rocksalt MgO by r2SCAN, harmonic => lowest optical phonon at Γ (negative if imaginary) by r2SCAN 399 cm⁻¹, highest phonon at Γ without the LO shift by r2SCAN 399 cm⁻¹, lowest phonon among the waves that double the cell (negative if imaginary) by r2SCAN 279 cm⁻¹, most imaginary phonon (negative, or 0 if there is none) by r2SCAN 0 cm⁻¹, top of the phonon spectrum by r2SCAN 719 cm⁻¹, mean phonon frequency by r2SCAN 402 cm⁻¹; vs measured: highest zone-centre phonon 401 cm⁻¹ (rocksalt, powder, IR absorption)
Hf₂AlC MAX phase, element: Al by r2SCAN, harmonic => lowest optical phonon at Γ (negative if imaginary) by r2SCAN 54 cm⁻¹, highest phonon at Γ without the LO shift by r2SCAN 600 cm⁻¹, lowest phonon among the waves that double the cell (negative if imaginary) by r2SCAN 37 cm⁻¹, most imaginary phonon (negative, or 0 if there is none) by r2SCAN 0 cm⁻¹, top of the phonon spectrum by r2SCAN 640 cm⁻¹, mean phonon frequency by r2SCAN 272 cm⁻¹